Computed values

PBE+D3 run on MgLu2S4 thiospinel, initial symmetry I41/amd (remark: doubtful: it includes the strain energy of another functional's geometry) finished: formation energy = -2.0 eV/atom
rSCAN run on Ca4Mg7Zn (Amm2) (remark: doubtful: it includes the strain energy of another functional's geometry) finished: formation energy = -0.1 eV/atom
RPBE run on Pb4ZrO6 (R-3c) (remark: doubtful: it includes the strain energy of another functional's geometry) finished: formation energy = -1.4 eV/atom
RPBE run on YTaO4 (P-4m2) (remark: doubtful: it includes the strain energy of another functional's geometry) finished: formation energy = -2.8 eV/atom; vs observed: YTaO4 (M' monoclinic, P2/c): formation enthalpy = -2067 kJ/mol (powder, 298 K, oxide melt solution calorimetry with literature oxide enthalpies)
PBE+D3(BJ) run on Ga2B4N5As (P3m1) finished: formation energy = -0.5 eV/atom
PBEsol run on Cs2Pd2PtS4 (Fmmm) finished: formation energy = -0.8 eV/atom
AM05 run on rutile GeO2 (remark: doubtful: it includes the strain energy of another functional's geometry) finished: formation energy = -1.6 eV/atom; vs observed: formation enthalpy = -580.1 kJ/mol (298.15 K)
PBE run on CsRbPb2F6 (P4/mmm) finished: formation energy = -2.6 eV/atom
LDA run on WMoRuO9 (P4mm) (remark: doubtful: it includes the strain energy of another functional's geometry) finished: formation energy = -1.9 eV/atom
LDA run on Ga2B2N3P (Pmm2) (remark: doubtful: it includes the strain energy of another functional's geometry) finished: formation energy = 0.0 eV/atom
PBEsol run on CoAgAl5 (Cm) finished: formation energy = -0.1 eV/atom
PBEsol run on TiTaGeSi3 (C2) (remark: doubtful: it includes the strain energy of another functional's geometry) finished: formation energy = -0.5 eV/atom
LDA run on Sr2RuSnO6 (P4/mmm) finished: formation energy = -2.4 eV/atom
r²SCAN run on Ni9Pt2Co (P4/mmm) (remark: doubtful: it includes the strain energy of another functional's geometry) finished: formation energy = -0.1 eV/atom
PBE run on CdZn4SSe4 (R3m) finished: formation energy = -0.7 eV/atom
PBEsol run on CrSe (P63mc) finished: formation energy = 0.0 eV/atom
PBEsol run on NbN (Fm-3m) finished: formation energy = -1.4 eV/atom; vs observed: NbN (phase not stated): formation enthalpy = -246.7 kJ/mol, or -1.278 eV/atom (298 K)
PET-MAD-S 1.6 (machine-learned potential) run on MoP (P63/mmc), atoms initially in the NiAs-type arrangement finished: formation energy = -0.7 eV/atom
MACE-MPA-0 (machine-learned potential) run on Cd2SnMgO4 (Pmm2) finished: formation energy = -1.6 eV/atom
PBE run on Fe3CoNi8 (Pmmm) (remark: doubtful: it includes the strain energy of another functional's geometry) finished: formation energy = -0.1 eV/atom
SCAN run on Mn6PtAl2 (P-62m) (remark: doubtful) finished: formation energy = 0.2 eV/atom
PBEsol run on HgMgSe2 (P3m1), P3m1 ordered phase, 38% dissimilar pairs finished: formation energy = -0.7 eV/atom
PBEsol run on Ir4GeSi3 (Pm) (remark: doubtful: it includes the strain energy of another functional's geometry) finished: formation energy = -0.6 eV/atom
PBEsol run on Ba2AuSbTe4 (Pmmm) finished: formation energy = -0.7 eV/atom
PBE run on Ba3HfSn2O9 (P4/mmm) finished: formation energy = -2.6 eV/atom
PBE+U run on GdNi9Si2 (I41/amd) finished: formation energy = -0.5 eV/atom
MACE-MPA-0 (machine-learned potential) run on Na2SiBrI5 (I4mm) finished: formation energy = -0.8 eV/atom
PBE+U run on BaSr2Mn6O12 (P3) finished: formation energy = -2.3 eV/atom
PBE+U run on Li4Cr3FeO8 (C2) finished: formation energy = -2.3 eV/atom
LDA run on MnNbSi2 (P21) (remark: doubtful: it includes the strain energy of another functional's geometry) finished: formation energy = -0.4 eV/atom
MACE-MPA-0 (machine-learned potential) run on CsCl-type LiHg (Pm-3m) finished: formation energy = -0.4 eV/atom; vs observed: formation enthalpy = -87 kJ/mol (291 K, thermochemical data quoted from Bichowsky and Rossini)
MACE-MPA-0 (machine-learned potential) run on CeTi2Sn2Sb (P4mm) finished: formation energy = -0.3 eV/atom